Simulation summary

Formula, Symmetry, System, Theory, Result, observed
NaSnN, P63mc, -, DFT (PBEsol), lattice constant a 3.321 Å; lattice constant c 10.89 Å; density 4.974 g/cm³; mean distance to the nearest neighbour 2.295 Å; shortest distance between two atoms 2.199 Å, "a = 3.331, c = 10.892 Å (220 K, diffraction)"
3C-SiC(110), "F-43m, no. 216", 9.2 Å film with H-terminated surfaces, PBEsol+D3, calculated smallest direct gap 1.968 eV, "bulk SiC (3C, F-43m): smallest direct gap = 6.0 eV (298 K)"